Calculated properties

Q: What does r²SCAN give for AlV₄ (I4/mmm, tetragonal) (spin-paired calculation)?
A: The D_calc is 5.60 g cm⁻³, the cohesive energy of the solid is 4.58 eV atom⁻¹ and the total density of states (TDOS) at E_F is 0.98 per eV per atom.

Task: estimate the r²SCAN result for OsZrGe (P-62m, hexagonal).
Answer: V/N 16.6 Å³/atom

Task: estimate the r²SCAN result for Al₂NaOF₅ (P4/mmm, tetragonal).
Answer: net magnetization 0.00 Bohr magnetons per atom

Task: estimate the PBE result for Sn₂Ni₂FeTi₂ (I-42d, tetragonal).
Answer: D_calc 7.59 g cm⁻³, decomposition energy ΔE_d (compound minus competing phases) 78 meV atom⁻¹, cohesive energy of the solid 4.86 eV atom⁻¹ and total density of states (TDOS) at E_F 0.45 per eV per atom

Q: What does PBE give for Ni₃CsS₄ (P6/mmm, hexagonal)?
A: The D_calc is 3.70 g cm⁻³, the decomposition energy ΔE_d (compound minus competing phases) is -5 meV atom⁻¹, the cohesive energy of the solid is 4.01 eV atom⁻¹ and the total density of states (TDOS) at E_F is 0.97 per eV per atom.

Q: What does r²SCAN give for ReWC (P6₃/mmc, hexagonal)?
A: The V/N is 12.1 Å³/atom.

Task: estimate the PBE result for Pb7S2Br10 (Pm) (no spin).
Answer: V/N 34.7 Å³/atom

Task: estimate the HSE06 result for BeCaSiO₄ (I-4, tetragonal).
Answer: V/N 11.9 Å³/atom

Q: What does r²SCAN give for NiLiP (P4/nmm, tetragonal)?
A: The formation energy from the elements is -0.65 eV atom⁻¹.

Q: What does r²SCAN with spin-orbit coupling give for SnHgCs₂ (Cmcm, orthorhombic)?
A: The VBM spin splitting (r2SCAN) is 0.000 meV, the r2SCAN-calculated Rashba SOC parameter α of the VB edge is 0.00 eV Å, the CB-edge spin splitting Δ_c from r2SCAN is 0.000 meV, the r2SCAN Rashba coefficient α_R at the CBM is 0.00 eV Å and the valley splitting energy at the top of the valence band with the r2SCAN meta-GGA is 0.000 meV.

Task: estimate the r²SCAN+U result for SrCrF4 (P4/mmm).
Answer: formation energy from the elements -3.41 eV atom⁻¹

Task: estimate the r²SCAN result for Cs2PtF6 (P-3m1).
Answer: V/N 18.7 Å³/atom

Task: estimate the r²SCAN+rVV10 result for Rb2Be5F12 (C222).
Answer: net magnetization 0.00 Bohr magnetons per atom

Task: estimate the PBE result for In2TiCl6 (Fm-3m).
Answer: formation energy from the elements -1.31 eV atom⁻¹

Task: estimate the PBE result for SrAs (P-62m, hexagonal).
Answer: formation energy from the elements -1.08 eV atom⁻¹

Q: What does a fit to the RPA's screening (on r²SCAN's bands) give for BiK₃Br₆ (R3, rhombohedral)?
A: The inverse screening length is 1.13 Å⁻¹.

Q: What does DD-r²SCANH with spin-orbit coupling give for Mg2In2Se5 (C2)?
A: The DD-r2SCANH minimum direct gap minus fundamental gap is 0.00 eV.

Task: estimate the r²SCAN result for Pt₃Ni₄Nb₂Ti (Cm, monoclinic).
Answer: net magnetization 0.00 Bohr magnetons per atom

Q: What does PBE give for orthorhombic MgSiN2 (Pna21)?
A: The V/N is 10.8 Å³/atom.

Q: What does r²SCAN+rVV10 give for Mo₅Se₆Cl₆ (P31m, trigonal)?
A: The D_calc is 5.28 g cm⁻³, the decomposition energy ΔE_d (compound minus competing phases) is 11 meV atom⁻¹ and the cohesive energy of the solid is 4.17 eV atom⁻¹.

Task: estimate the r²SCAN+U result for TiNa₂Cl₄ (Pbam, orthorhombic).
Answer: V/N 22.9 Å³/atom
Measurements on it find a volume of 22.92 Å³/atom (diffraction).

Q: What does HSE06 give for Ra2PbPoO6 (C2/m)?
A: The V/N is 16.7 Å³/atom.

Q: What does r²SCAN+rVV10 give for AlO₂H (R3m, rhombohedral)?
A: The V/N is 7.8 Å³/atom.
Measurements on AlO2H (Pnma) find a volume of 7.38 Å³/atom (diffraction).

Q: What does r²SCAN give for SrZnGe (P63/mmc)?
A: The V/N is 24.4 Å³/atom.